Simulation summary

Y2C electride [R-3m], -1.6% biaxial strain in the (0001) plane; optB88-vdW; V/N 22.1 A^3/atom; vs experiment: unstrained Y2C (R-3m): volume 22.71 Å³/atom (diffraction)
Ca3Ag2Al [P4/mmm, No. 123]; HSE06; DOS within ~0.2 eV of E_F 0.557 states/eV per atom